Calculations on BaHfAs2 (space group P63/mmc, #194) with PET-OMat-S (machine-learned potential) (remark: without LO-TO splitting) yield a top optical phonon of 190 cm⁻¹. Calculations on BaCu2P4 (space group I4/mmm) with PET-OMat-S (machine-learned potential) yield a lowest optical phonon at the zone centre (negative if imaginary) of 63.41 cm⁻¹. Calculations on Sb2O3 (space group Fdd2, #43) with HSE06+BSE yield a binding energy of the lowest direct exciton of 0.872 eV, an energy of the lowest bright exciton of 3.502 eV and a refractive index at 589 nm with excitons of 2.180. As measured, Sb2O3 (Fd-3m) has a refractive index of 2.087 (at 589 nm). Calculations on SO3 (space group P21/c) with r2SCAN+D3(BJ) yield a lattice constant b of 4.046 Å, a density of 2.561 g/cm³, a mean distance to the nearest neighbour of 1.463 Å and a β of the conventional cell of 109.8 °. In the lab, SO3 (P21/c) shows a = 6.2, b = 4.06, c = 9.31 Å (X-ray diffraction, on the paper's own axes) and a density of 2.42 g/cm³ (asbestos-like form). With GGA-PBEsol, we obtain for Ba2NF (space group R-3m, #166) ((0001) biaxial strain, ε = +1.6%) an energy relative to the unstrained cell of 3.373 meV/atom and a mean in-plane stress, positive in tension of 1.499 GPa. With rMS-RPBEl, we obtain for Ti2N (space group P-31m, #162) a density of states within about 0.2 eV of the Fermi level of 0.796 states/eV per atom. With SevenNet-l3i5 (machine-learned potential), we obtain for RbIBr2 (space group R-3m, #166) an energy of formation of -1.07 eV per atom. Calculations on zinc-blende BeS (space group F-43m, #216) with rev-vdW-DF2 yield a theoretical smallest direct gap of 5.627 eV. Calculations on Mo2Ag2Cu (space group I4mm, #107) (pressurized to 12 GPa) with EAM (force field) (remark: doubtful: it relaxed to a cell whose proportions differ from the given one's by over 8%) yield a volume of 15.1 Å³ per atom. With PBEsol+DMFT, we obtain for VTaP2 (space group Pmc21, #26) a theoretical band gap of 0.00 eV. Calculations on CsBeBrCl2 (space group Cc, #9) with MS2 yield a mean electron mass of 0.43 electron masses. Calculations on RbInO2 (space group R3m, #160) (in the KInO2 lattice) with HSE06 hybrid DFT yield a theoretical band gap of 4.05 eV.